First-principles data

PET-OMat-S (machine-learned potential) predicts that Li4CuNBrCl (Imm2) has a formation energy of -1.06 eV atom⁻¹.

HSE06 predicts that Cd2SiO4 (I-42d) (constrained to the Zn2SiO4 lattice) has a calculated VBM–CBM gap of 3.48 eV.

HSE06 gives Sc2SiO5 (Cmc21) a formation energy of -3.36 eV atom⁻¹.

PBEsol predicts that MgSrO2 (P4/nmm) (remark: doubtful) has a hole effective mass (harmonic mean over directions) of 1.480 mₑ.

PBEsol gives PtFe (Fddd) a volume of 13.5 A^3/atom. In the lab, PtFe (P4/mmm) shows a volume of 13.70 Å³/atom (diffraction).

LDA gives ordered Ga0.625Al0.375P0.625As0.375 (P3m1) (remark: doubtful: it includes the strain energy of another functional's geometry) a formation energy of -0.43 eV atom⁻¹.

PBEsol gives monoclinic AgCNS (P = 4 GPa) a volume of 15.2 A^3/atom. Measurements on AgCNS (C2/c) at ambient pressure find a volume of 17.71 Å³/atom (diffraction).

PBEsol predicts that GaNbO4 (C2/m) has a formation energy of -2.40 eV atom⁻¹.

r2SCAN predicts that ordered GaP0.5Sb0.5 (P3m1) (+1% axial strain in the [1-100] direction) has a volume of 24.5 A^3/atom.

r2SCAN gives BiNaK2 (P63/mmc) ((0001) biaxial strain, ε = -1%) a volume of 38.9 A^3/atom.

LDA gives Sn2ZrSe6 (P-3m1) (remark: doubtful: it includes the strain energy of another functional's geometry) a formation energy of -0.67 eV atom⁻¹.

LDA gives Ga2Fe2YC (P4/mmm) ((001) biaxial strain, ε = +1.5%) a density of states N(E) averaged over approximately EF ± 0.2 eV of 0.747 states/eV per atom, an E(ε) − E(0) of 7.523 meV/atom and a mean in-plane stress (negative in compression) of 5.982 GPa.

vdW-DF-cx gives PbZr2AsTe2 (P-4m2) a density of states N(E) averaged over approximately EF ± 0.2 eV of 0.418 states/eV per atom.

r2SCAN predicts that PdPtTa2 (Cmmm) has a longest Pt–X distance (X = first-shell neighbor) of 2.850 angstrom.

HSE06 predicts that GaGd3C (Pm-3m) has a volume of 23.9 A^3/atom.

r2SCAN gives K2MgZrS4 (P2/m) a me* of 0.62 mₑ.